DFT results

Within PET-OMAD-S (machine-learned potential), AlBNSb (No. 160) is found to have a volume per atom of 14.4 Å³/atom.

wurtzite SiC (pressurized to 5 GPa) was studied in SCAN, where its volume per atom equals 10.1 Å³/atom. As measured, SiC (P63mc) at ambient pressure has a volume of 10.34 Å³/atom (diffraction).

Zn2STe (R3m) (-1.5% uniaxial strain along [0001]) was studied in PBEsol on HSE06 bands + SOC, where its electron mobility (directional average, 300 K) equals 477.5 cm² V⁻¹ s⁻¹, its electron mobility along the stress direction at room temperature equals 493.1 cm² V⁻¹ s⁻¹, its mean transverse electron mobility (⊥ to the loading axis, 300 K) equals 469.6 cm² V⁻¹ s⁻¹, its μ_p at room temperature (isotropic average) equals 191.7 cm² V⁻¹ s⁻¹, its hole mobility along the stress direction at room temperature equals 44.14 cm² V⁻¹ s⁻¹ and its average hole mobility perpendicular to the stress at room temperature equals 265.5 cm² V⁻¹ s⁻¹.

Within r2SCAN meta-GGA, Li2AuGe (No. 216) is found to have an E_f of -0.52 eV/atom.

B2PN (Cm) was studied in DFT (PBEsol), where its Vickers hardness (empirical model) equals 30.08 GPa, its longitudinal sound velocity v_l (polycrystalline) equals 12.41 km s⁻¹, its transverse elastic wave velocity in the polycrystal equals 7.878 km s⁻¹ and its Θ_D (elastic) equals 1258 K.

Within HSE06@PBE, B4PAsSb2 (No. 121) is found to have a calculated band gap E_g of 1.28 eV.

Within r2SCAN+D3(BJ), B3 AlAs is found to have a calculated direct gap E_g,dir of 2.732 eV. Experiment gives AlAs (F-43m) a smallest direct gap of 3.02 eV (300 K).

Within DFT (PBEsol), B2 ScAg (No. 221) (+1% uniaxial deformation along [001]) is found to have a phonon resistivity ρ_ph perpendicular to c at room temperature of 21.64 μΩ-cm, a ρ_ph(300 K) along c of 22.31 μΩ-cm, an electron-phonon coupling parameter of 0.377, an electron mean free path at room temperature of 4.915 nm and a lowest optical-branch frequency at the BZ center (negative for an imaginary mode) of 176.4 cm⁻¹.

Within MS2, ZnCu2Ge (Fm-3m) is found to have a density of electronic states g(E) within roughly 0.2 eV on either side of the Fermi level of 0.322 states/eV per atom and a mean Fermi velocity ⟨v_F⟩ of 8.484 10⁵ m/s.

Within DFT-LDA, Cd2TeSe (No. 8) is found to have a volume per atom of 29.7 Å³/atom.

Within DFT (PBEsol), Mo (Im-3m) is found to have a density of electronic states g(E) within roughly 0.4 eV on either side of the Fermi level of 0.650 states/eV per atom, an arithmetic mean of the Voigt and Reuss shear moduli of 125.5 GPa, a polycrystalline Young's modulus (Hill) of 327.5 GPa, a C11 of 492.2 GPa, a C12 of 174.1 GPa and a C44 of 107.0 GPa. In the lab, it shows a shear modulus of 125.6 GPa, a Young's modulus of 324 GPa (bcc, 298 K), a C11 of 464 GPa (bcc), a C12 of 163 GPa (body-centered cubic, quoted earlier experiment) and a C44 of 108.9 GPa (bcc, 298 K).

hcp K (P63/mmc) was studied in DFT (PBEsol) (remark: without LO-TO splitting), where its highest optical phonon frequency at Γ equals 78 cm⁻¹.

Within PET-OMat-S (machine-learned potential), InAl2PAs2 (I-4m2) is found to have a lowest optical-branch frequency at the BZ center (negative for an imaginary mode) of 64.47 cm⁻¹.

Within DFT (PBEsol), AlB2-type LuB2 (P6/mmm) is found to have a density of electronic states g(E) within roughly 0.2 eV on either side of the Fermi level of 0.289 states/eV per atom, a mean Fermi velocity ⟨v_F⟩ of 6.908 10⁵ m/s, an orientationally averaged unscreened plasma frequency of 5.896 eV, an ω_p (basal plane) of 6.005 eV, a c-axis Drude plasma frequency of 5.673 eV and a (ρλ)_avg over directions of 10.03 10⁻¹⁶ Ω m².

HfPtSi (No. 216) was studied in HSE06 hybrid DFT, where its calculated band gap E_g equals 1.76 eV.

Within PBE0@PBE, rhombohedral LaAlO3 (R-3c) (+1% biaxial strain in the (0001) plane, other dimensions held) is found to have a calculated direct gap E_g,dir of 6.768 eV. Experimentally, unstrained LaAlO3 (perovskite, R-3c) has a band gap of 5.6 eV.